First-principles data

PBEsol gives K$_{5}$AgO$_{2}$Po in P4/mmm a C$_{13}$ of 14.78 GPa, a C$_{33}$ of 47.88 GPa, a C$_{44}$ of 7.55 GPa, a ν$_{VRH}$ of 0.296, a longitudinal wave speed c$_{L}$ in a polycrystal of 3.329 km/s and a polycrystalline shear wave velocity of 1.791 km/s.

r2SCAN gives parkerite-type Pd$_{3}$Bi$_{2}$Se$_{2}$ (ε_[001] = -1.5%, uniaxial) a length of lattice vector a of 11.87 Å, a unit cell dimension b of 8.565 Å, a length of lattice vector c of 8.357 Å, a density ρ of 9.539 g/cm^3, a mean nearest-neighbour distance of 2.568 Å and a shortest Bi nearest-neighbour distance of 2.777 Å. Measurements on Pd3Bi2Se2 (monoclinic parkerite-type, C2/m) find a = 11.74, b = 8.434, c = 8.416 Å (single crystal, 296 K, single-crystal XRD, on the paper's own axes).

PBEsol predicts that ScRhIn$_{5}$ in P4/mmm (ε_[100] = +0.5%, uniaxial) has a mean atomic volume of 21.4 A^3/atom.

HISS gives ZrFeNi$_{6}$ in P4/mmm a theoretical band-gap energy of 0.00 eV.